## Ba10RuO11 (No. 71)
r²SCAN results
formation energy: -2.60 eV/atom

## BiCdZnO2(PO4) (Pnma)
GGA-PBEsol results
formation energy: -1.72 eV/atom

## Hf6O11S (No. 14)
r²SCAN results
formation energy: -3.61 eV/atom

## Cs2Hg3Te4 (No. 72)
r2SCAN+rVV10 results
formation energy: -0.63 eV/atom

## Tm3TaPt12 (No. 123)
r²SCAN results
formation energy: -1.09 eV/atom

## Li5Ga2C12 (No. 164)
r2SCAN+rVV10 results
formation energy: -0.08 eV/atom

## NaBa3Cu3P3 (R3m)
r2SCAN+rVV10 results
formation energy: -0.71 eV/atom

## chalcopyrite BeSiN2
HSE06 results
formation energy: -1.31 eV/atom

## Zr6SiSb2 (No. 174)
r²SCAN results
formation energy: -0.71 eV/atom

## YCuS2 (No. 62)
r2SCAN+rVV10 results
formation energy: -1.61 eV/atom

## Ti4Ag2Au3C3 (No. 194)
r²SCAN results
formation energy: -0.62 eV/atom

## KLiCuPO4 (No. 18)
HSE06 results
formation energy: -1.99 eV/atom

## Sc5Ta2C6Br (No. 166)
r²SCAN results
formation energy: -0.89 eV/atom

## MgCd11Zn11BeO24 (No. 1)
B3LYP results
formation energy: -1.48 eV/atom

## SrGeAs2 (No. 122), no spin
HSE06 results
formation energy: -0.60 eV/atom

## WPtAg (P4/nmm)
r²SCAN results
formation energy: -0.12 eV/atom

## UZr3C4 (No. 139)
r²SCAN results
formation energy: -0.82 eV/atom

## ordered Hg0.5Cd0.5SiAs2 (No. 17)
r²SCAN results
formation energy: -0.12 eV/atom

## Er3Ru2Ge3 (Cmcm)
r²SCAN results
formation energy: -0.87 eV/atom

## Na5Bi6Te12 (No. 166)
r2SCAN+rVV10 results
formation energy: -0.56 eV/atom

## Ti2RuSn (No. 216)
r²SCAN results
formation energy: -0.46 eV/atom

## Sc25Te36 (C2/m)
r2SCAN+rVV10 results
formation energy: -1.41 eV/atom

## NiCuGeAs (No. 166)
r2SCAN+rVV10 results
formation energy: 0.04 eV/atom

## HfNiGe (No. 216)
r2SCANh results
formation energy: -0.85 eV/atom

## rock-salt InN (Fm-3m)
r²SCAN results
formation energy: 0.07 eV/atom
experimental value: InN (P63mc): formation enthalpy -17 kJ/mol (298 K, Barin thermochemical tables)

## Sc2InB3 (No. 164)
r²SCAN results
formation energy: -0.72 eV/atom

## Cu3VO4 (No. 62)
r2SCAN+U results
formation energy: -1.28 eV/atom

## ordered Mg0.5Hg0.5O (No. 194)
r²SCAN results
formation energy: -1.69 eV/atom

## ordered Cs0.5K1.5SiAs2 (No. 8)
r2SCAN+rVV10 results
formation energy: -0.58 eV/atom

## Ba2Sr2NiCu4Ga (No. 11)
r²SCAN results
formation energy: -0.08 eV/atom

## Th2PO2 (P-3m1)
r²SCAN results
formation energy: -3.10 eV/atom

## CsLiMg4(BF4)10 (P-1)
r²SCAN results
formation energy: -3.27 eV/atom